r²SCAN run on Ni3Al15Ge4 [#229] finished: modulus of rigidity (G) = 58 GPa, Young's modulus E = 141 GPa
r²SCAN+rVV10 run on ScZr2N3 [Immm] finished: modulus of rigidity (G) = 176 GPa, Young's modulus E = 429 GPa
an independent-particle absorption spectrum (r²SCAN, shifted to HSE06's gap) run on MgInGaO4 [#160], gap: HSE06, wavelength: 589, thickness: 500 finished: calculated optical absorption edge minus bandgap = 0.19 eV, refractive index n (λ = 589 nm) = 1.89, refractive-index anisotropy at 589 nm = 0.027
r²SCAN run on ordered CaZr0.5Ti0.5O3 [#11] finished: atomic volume = 12.0 Å³/atom
r²SCAN+U run on Fe7(BP4O16)(PO4)4 [P1], (100) surface finished: surface energy per unit area = 0.55 J m-2
r²SCAN run on Zr2Cu [#12] finished: atomic volume = 19.5 Å³/atom [lab value: Zr2Cu (I4/mmm): volume = 19.33 Å³/atom (diffraction)]
r²SCAN+rVV10 run on GaAl2Sb3 [Cc] finished: modulus of rigidity (G) = 33 GPa, Young's modulus E = 83 GPa
r²SCAN+rVV10 run on ordered ZnTe0.5S0.5(110) slab [#122] finished: surface energy per unit area = 0.52 J m-2
r²SCAN run on Sr7Nb6O21 [#148], interstitial Be atom (Be(i)) finished: binding energy (BE) of one additional Be atom = -0.01 eV, V(host + one Be atom) − V(host) = 6.2 Å^3, net spin moment change of the simulation cell after inserting one beryllium atom = 0.00 Bohr magnetons
HSE06 run on Ba2In2O5 [Ima2] finished: calculated direct band gap = 2.19 eV, calculated energy gap including spin-orbit interaction = 2.19 eV [lab value: optical gap = 2.94 eV (at an unstated temperature, by diffuse reflectance spectroscopy, on a polycrystal)]
r²SCAN run on orthorhombic Cu3AsS4 finished: r2SCAN high-frequency relative permittivity = 14.48
r²SCAN+rVV10 run on InSnTe [#166] finished: magnetic moment per atom = 0.00 Bohr magnetons per atom
the study of doping limits (r²SCAN, against HSE06's band edges) run on pyrite-type PtP2 [Pa-3] finished: n-type doping limit below the conduction band minimum = -0.64 eV, Fermi-level limit for hole doping, measured upward from the top of the valence band = -1.22 eV, minimum of the electron and hole doping limits = -1.22 eV
r²SCAN run on ScCoNiSn [F-43m] finished: site magnetic moment (max.) = 1.58 Bohr magnetons, volume magnetization μ0M = 0.38 T, magnitude of the spin polarization at the Fermi level = 48 %, magnetic energy difference ΔE = E_other − EFM (lowest-energy other order) = 30 meV per magnetic atom
r²SCAN run on CdZnGe2P4 [I-4] finished: atomic volume = 21.2 Å³/atom
r²SCAN run on YFe6Al6 [#71] finished: atomic volume = 14.2 Å³/atom
r²SCAN run on ScPt2Si [#63] finished: atomic volume = 15.9 Å³/atom
HSE06 run on Na3AgO2 [#72] finished: calculated band-gap energy = 2.27 eV
HSE06+D3 run on Zn3Se2S [#36] finished: magnetic moment per atom = 0.00 Bohr magnetons per atom
r²SCAN run on BeGeP2 [#122], spin-paired calculation finished: calculated direct band gap = 1.54 eV
r²SCAN+rVV10 run on Na3Mg2In3 [#166] finished: atomic volume = 23.9 Å³/atom
r²SCAN run on MnRhBi3 [Cmmm] finished: interlayer sliding barrier = 2.60 meV/Å^2, interlayer sliding barrier (at the harder gap if there are two) = 2.60 meV/Å^2
r²SCANh run on SrHg16Cd15O32 [C2/m] finished: magnetic moment per atom = 0.00 Bohr magnetons per atom
r²SCAN run on ThTc2Si2(001) slab [#139], slab: large finished: hydrogen adsorption energy calculated with the r²SCAN functional = -0.39 eV, sulfur adsorption energy calculated with the r²SCAN functional = -2.01 eV, E_ads(H) − E_ads(S) (r2SCAN) = 1.62 eV